Calculated properties

IrAgSrGe2 [I-4m2] / PET-OMat-S (machine-learned potential) / average volume per atom: 20.7 Å3/atom
Cs2TeI3Cl3 [Fmm2] / DFT-r2SCAN / average volume per atom: 40.7 Å3/atom
Al2InNP2 [Imm2], under biaxial strain of -1.5% in the (001) plane / DFT (LDA) / average volume per atom: 17.6 Å3/atom
Hg4Zn2Se5Te [P3m1], under biaxial strain of +3% in the (10-10) plane / DFT-PBEsol / average volume per atom: 28.3 Å3/atom
ZrTi2CuCd2 [I4/mmm] / r2SCAN+D3(BJ)-ATM / average volume per atom: 18.0 Å3/atom
Ge3Si2C [P3m1], under biaxial strain of +1.6% in the (11-20) plane / GFN1-xTB (tight binding) / average volume per atom: 20.1 Å3/atom
TiTaAlC [P63mc] / PET-OMAD-S (machine-learned potential) / average volume per atom: 13.8 Å3/atom
rock-salt InAs / DFT-PBEsol / average volume per atom: 22.6 Å3/atom; vs lab value: InAs (F-43m): volume = 27.79 Å³/atom (diffraction)